Calculated properties

compound	measured	method	volume [Å³ per atom]
huanzalaite (MgO₄W)	volume 11.00 Å³/atom (diffraction)	HSE06 hybrid DFT	11